Benchmark for Y3CuSiS7 (P63)

Lattice constant c
- calculated, r²SCAN: 5.702 Å
- lab: 5.68 Å (hexagonal)
- lab: 5.656 Å (hexagonal)

Lattice constant a
- calculated, r²SCAN: 9.888 Å
- lab: 9.84 Å (hexagonal)
- lab: 9.854 Å (single crystal, single-crystal X-ray diffraction)

Density
- calculated, HSEsol: 4.16 g/cm³
- calculated, r²SCANh: 4.02 g/cm³
- calculated, HSE06+D3: 4.24 g/cm³
- calculated, r²SCAN: 4.01 g/cm³
- calculated, HSE: 4.04 g/cm³
- lab: 4.069 g/cm³ (hexagonal, X-ray density)